Simulation summary

Crystal  Symmetry  Case  Functional  Remark  Result  measured
manganese gallium selenide  I-4, No. 82  ε_biax = -2.4% in the (001) plane  r2SCAN  -  largest single-site spin moment (m_max) 4.407 Bohr magnetons; E_strain 4.437 meV per atom; average in-plane stress (tensile positive) -1.221 GPa  unstrained MnGa2Se4 (I-4): ordered moment = 4.8 μB (for Mn, neutron powder diffraction at 4.2 and 3 K)
Ag2BaSe4Si  I222, No. 23  -  PBEsol  doubtful: the gap is so narrow that the bands may be inverted  electron effective mass m* 0.20 m₀  -
S3Se2Sn4Sr  Immm, No. 71  lattice parameters set to SrPb4Se2S3 values  GW (G0W0@HSE06)  -  calculated E_g^dir 0.755 eV  -
Al2MoV8W  I4/mmm, No. 139  -  optB86b-vdW  doubtful: it includes the strain energy of another functional's geometry  formation energy from the elements -0.11 eV atom⁻¹  -
CdCu2S2SiTe2  Fmm2, No. 42  under an applied pressure of 2 GPa  PBEsol  -  softest optical mode frequency at q = 0 (negative if unstable) 33.75 cm⁻¹  -
CuLiMgSe4Sn  I-4, No. 82  -  r2SCAN  -  formation energy from the elements -0.85 eV atom⁻¹  -
Ca2Au2AsP  P3m1  -  HSE06  doubtful  mean atomic volume 21.7 A^3/atom  -
21R-silicon carbide  -  -  r2SCAN  without LO-TO splitting  maximum zone-center phonon frequency (no LO-TO splitting) 961 cm⁻¹  SiC (3-layer polytype, F-43m): highest zone-centre phonon = 795 cm⁻¹ (Raman)
CdTe3Zn2  C222_1, No. 20  -  DD-RSH-CAM  -  calculated energy gap 2.20 eV  -
magnesium oxide  R-3m, No. 166  -  r2SCAN  -  E − E_rocksalt 66.34 meV per atom  -
AlAsGa3Sb3  Pmm2, No. 25  ε_biax = -2.4% in the (100) plane  HSE06  -  calculated E_g^dir 1.076 eV; E_strain 12.45 meV per atom; average in-plane stress (tensile positive) -3.120 GPa  -
Al3Cu4Rh  P3m1, No. 156  -  OFR2  -  mean atomic volume 13.1 A^3/atom  -